When a (001)-oriented surface of dinickel germanide (Ni₂Ge) (space group Pnma) (14.5 Å thick film) is calculated with DFT (PBE), the workfunction is 4.50 eV.
When In₃PAsSb (010) (space group Cm) (6.5 Å thick film) is calculated with DFT (r2SCAN), the surface energy γ is 0.58 J/m².
We ran PET-OMat-S (machine-learned potential) on AuSn₂ (111) (space group Fm-3m) (3.8 Å thick film) and found that its surface energy γ is 0.34 J/m².
When Se_{S}⁰ in ordered InSe₀.₅S₀.₅ (space group R3m) (supercell of 28 atoms) is calculated with HSE06@PBE, the calculated largest energy gap near the Fermi level is 1.121 eV and the calculated E_gap (HOMO-LUMO) is 1.121 eV.
When AuCu₂Sn (space group Ama2) is calculated with SevenNet-l3i5 (machine-learned potential) (remark: doubtful: it relaxed to a cell whose proportions differ from the given one's by over 8%), the formation enthalpy is 0.01 eV per atom.
We ran AM05 on NbMoN₂ (space group P-6m2) and found that its density of states within about 0.2 eV of the Fermi energy is 0.457 states/eV per atom and its avg. Fermi velocity v_F is 3.845 10⁵ m/s.
We ran DFT (PBEsol) on Zn_{Si} (4-fold site) in CoNiSi₄ (space group R-3m) (1-in-16 replacement) and found that its lattice parameter along the a axis is 3.781 Å, its c-axis length is 18.54 Å, its average bond length at the dopant site (4 nearest neighbors) is 2.385 Å and its ΔV_atom/V_atom is 0.780 %.
When CaSnF₆ (space group R-3) is calculated with revPBE, the calculated largest energy gap near the Fermi level is 5.358 eV and the calculated E_gap (HOMO-LUMO) is 5.358 eV.
When TiCu₂Al (space group P4mm) is calculated with PET-OMAD-S (machine-learned potential), the V/N is 13.4 A^3/atom. In the lab, TiCu2Al (Fm-3m) shows a volume of 13.66 Å³/atom (diffraction).
When demicheleite-(Cl) (BiSCl) (space group Pnma) is calculated with HSE06@PBE, the calculated largest energy gap near the Fermi level is 2.425 eV and the calculated E_gap (HOMO-LUMO) is 2.425 eV. In experiments on it, the band gap is 1.89 eV (experimental value quoted from Springer Materials).
When Se_{N} in delta-titanium(III) nitride (1-in-16 replacement) is calculated with SevenNet-l3i5 (machine-learned potential), the substitution energy is 4.32 eV.
When Ga_{Sn} in ordered Sn₀.₂₅Ge₀.₇₅ (space group Fmm2) (1-in-8 replacement) is calculated with DFT (PBEsol), the density of states within about 0.4 eV of the Fermi energy is 0.130 states/eV per atom.
We ran PBE+D3 on beta-tritin tetranitride (0001) (6.9 Å thick film) and found that its electron affinity is 5.53 eV.
We ran DFT (PBEsol) on v_{O}⁰ in ordered KTa₀.₅Nb₀.₅O₃ (space group Fm-3m) (supercell of 30 atoms) (remark: doubtful: the moment doesn't fit the electron count, so bands are partly filled on this k-mesh) and found that its total magnetic moment per cell is 1.019 μB and its max. atomic spin moment m_s is 0.255 μB.
We ran HSE06@PBE on a sheet of MoWS4 (space group Cm) (3 layers) and found that its calculated band gap E_g is 1.55 eV. Experimentally, MoWS4 (alloy, P63/mmc) has a band gap of 2.2 eV (1 layer, 300 K, scanning tunnelling spectroscopy).
When v_{Ti}⁰ in HfTiN (space group Cmmm) (24-atom cell, μ_i = μ_i(pure element)) is calculated with SevenNet-l3i5 (machine-learned potential), the formation enthalpy is 2.54 eV.